First-principles data

With DFT (PBEsol), we obtain for orthorhombic NbRu₃Al₂ (space group No. 65) a volume of 14.0 Å³/atom.
Calculations on Ba2Zn4AlGaGe2 (space group Amm2) with r2SCAN+rVV10 yield a volume of 21.5 Å³/atom.
With DFT-LDA, we obtain for triclinic BeZnGe₂P₂As₂ (space group No. 1) a volume of 19.2 Å³/atom.
With DFT (PBEsol), we obtain for gamma''-NbNi₃ (+0.5% uniaxial strain along [110]) a volume of 11.9 Å³/atom. When unstrained NbNi3 (I4/mmm) is measured, the volume is 12.14 Å³/atom (diffraction).
Calculations on tetragonal YRu₂P₂ (space group No. 139) with HSE06 hybrid DFT yield a formation energy of -1.27 eV/atom.
Calculations on orthorhombic Sr₂MnO₃ (space group No. 71) (+1% uniaxial strain along [010]) with r2SCAN meta-GGA yield a volume of 14.8 Å³/atom.
Calculations on tetragonal K₂PtF₄Cl₂ (space group No. 139) with PET-MAD-S 1.6 (machine-learned potential) yield a formation energy of -2.07 eV/atom.
With DFT (PBEsol), we obtain for Pb3Si2 (space group R-3m) a volume of 31.7 Å³/atom.
With SevenNet-l3i5 (machine-learned potential), we obtain for orthorhombic MnFeB₂ (space group No. 38) a lowest optical phonon at the zone centre (negative if imaginary) of 186.2 cm⁻¹.
Calculations on cubic Ca₃SbBr₃ (space group No. 221) with r2SCAN+D3(BJ) yield a mean electronic relative permittivity of 4.617, a long-wavelength refractive index (mean over directions) of 2.149 and a birefringence (extraordinary less ordinary index) of 0.000.
With optPBE-vdW, we obtain for monoclinic Zr₄Sc₂C₃ (space group No. 12) a density of states within about 0.2 eV of the Fermi level of 0.672 states/eV per atom.
Calculations on Pt8Ni2ZnHg (space group I4/mmm) with SevenNet-0 (machine-learned potential) yield a formation energy of -0.02 eV/atom.
Calculations on MgZnPbSnS4 (space group P2/m) (+2.4% uniaxial strain along [010], other dimensions held) with CHGNet 0.3.0 (machine-learned potential) yield an energy relative to the unstrained cell of 2.346 meV/atom and a uniaxial stress, positive in tension of 1.329 GPa.
With r2SCAN meta-GGA, we obtain for orthorhombic HfFe₅ (space group No. 65) a density of states within about 0.2 eV of the Fermi level of 0.723 states/eV per atom, a spin polarisation near the Fermi level of -46.66 % and a largest spin moment on one atom of 2.734 μB.
Calculations on hexagonal AuLiIn₂O₄ (space group No. 187) (at 4 GPa) with DFT (PBEsol) yield a lowest optical phonon at the zone centre (negative if imaginary) of -158.4 cm⁻¹.
With HSE06 hybrid DFT, we obtain for tetragonal ordered Hf₀.₇₅Zr₀.₂₅N (space group No. 123) a density of states within about 0.2 eV of the Fermi level of 0.262 states/eV per atom, a shear modulus (Hill average) of 162.0 GPa, a Young's modulus (Hill average) of 408.1 GPa, an elastic constant C11 of 477.6 GPa, an elastic constant C12 of 249.3 GPa and an elastic constant C13 of 126.7 GPa.
Calculations on rhombohedral Au₃SbSeTe₃ (space group No. 160) with r2SCAN+D3(BJ) yield a volume of 25.8 Å³/atom.
With DFT (PBEsol), we obtain for cubic TiV₃CN₃ (space group No. 221) a Poisson's ratio (Hill average) of 0.253, a longitudinal speed of sound in a polycrystal of 9.861 km/s, a transverse speed of sound in a polycrystal of 5.674 km/s and an elastic Debye temperature of 911.4 K.
Calculations on Pb3SnO6 (space group R-3) with DFT (PBEsol) (remark: without LO-TO splitting) yield a highest zone-center phonon of 636 cm-1.
Calculations on rhombohedral BePb₄SSe₄ (space group No. 160) with HSE06 hybrid DFT yield a formation energy of -0.44 eV/atom.
With PBEsol+DMFT, we obtain for monoclinic TiAl₂ (space group No. 11) a largest lasting moment of a d shell in the paramagnet of 0.232 μB, a largest instantaneous moment of a d shell of 1.667 μB and a mass enhancement of the quasiparticles of 1.171.
With HSE06 hybrid DFT, we obtain for orthorhombic Ta₄NbV₂ (space group No. 65) a shear modulus (Hill average) of 67.84 GPa, a Young's modulus (Hill average) of 183.4 GPa, a highest zone-centre vibration of the computed cell of 322.1 cm⁻¹, an energy of mixing from Ta4V3 and Ta4Nb3 in the P6/mmm structure of -3.408 meV/atom, a Poisson's ratio (Hill average) of 0.352 and a longitudinal speed of sound in a polycrystal of 4.787 km/s.
Calculations on trigonal FrAu₃S₂ (space group No. 164) with SCAN+rVV10 yield an electron effective mass of 0.32 m_e.
With DFT (PBEsol), we obtain for Ba4AsBiO (space group I4mm) an electron effective mass of 0.17 m_e.